| formula | symmetry | case | experimental value | method | remark | result |
|---|---|---|---|---|---|---|
| NbMoCo6 | P-6m2 | under 2.5 GPa | - | GGA-PBEsol | - | V/N 11.2 Å3/atom |
| ZnO (zinc monoxide) | F-43m | +1.6% [111] uniaxial strain | unstrained ZnO (zinc blende, F-43m): band gap = 3.27 eV | GW (G₀W₀@PBE) | - | calculated E_gap 1.62 eV |
| HfV2TiSi4 | R3m | in the HfTa2TiSi4 lattice | - | r²SCAN | - | mean NN distance 2.561 Å; avg. NN distance at the V site (6 neighbors) 2.511 Å |
| ordered Ge2.5Si0.5N4 | R-3m | biaxially strained by +2% in the (10-10) plane, cell otherwise fixed | - | MACE-MPA-0 (machine-learned potential) | - | energy difference ΔE with respect to the unstrained lattice 12.56 meV atom⁻¹; average in-plane stress (tensile positive) 9.693 GPa |
| NdOI | P4/nmm | - | - | PBE+D3(BJ) | - | net magnetic moment μ 1.00 μB/atom |
| CoFe3 | P4/mmm | -1.5% biaxial strain in the (001) plane | - | GGA-PBE | - | calculated E_gap 0.00 eV |
| PtNiGe2 | Pmc2_1 | - | - | PET-OMat-S (machine-learned potential) | - | V/N 15.2 Å3/atom |
| Ba2PbZrO6 | P4/mmm | - | - | MACE-MPA-0 (machine-learned potential) | - | V/N 15.9 Å3/atom |
| orthorhombic iridium monosilicide | - | - | formation enthalpy = -127.6 kJ/mol (powder, high-temperature mixing calorimetry) | LAK | doubtful: it includes the strain energy of another functional's geometry | enthalpy of formation -0.70 eV/atom |
| TlInBi2 | P4/mmm | - | - | PET-OMAD-S (machine-learned potential) | without LO-TO splitting | maximum zone-center phonon frequency (no LO-TO splitting) 84 cm^-1 |
| Ba3SnTi2O9 | P4/mmm | +0.5% biaxial strain in the (100) plane | - | rigid-ion Morse (force field) | - | V/N 13.3 Å3/atom |
| YNbCS | R3m | under 3 GPa | - | r2SCAN+rVV10 | - | calculated E_gap 0.00 eV |
| Sr2ScNbO6 | P4/mmm | - | - | BLYP | - | calculated E_gap 0.86 eV |
| zincblende zinc monosulfide | - | - | band gap = 3.54 eV (sphalerite, 298 K) | B3PW91 | - | calculated E_g^dir 3.321 eV |
| YGa7N8 | Cmmm | - | - | SevenNet-0 (machine-learned potential) | - | V/N 10.4 Å3/atom |
| alpha-quartz silicon(IV) oxide | - | - | band gap = 9.0 eV (quartz, approximate) | GGA-PBE | - | calculated E_gap 6.20 eV |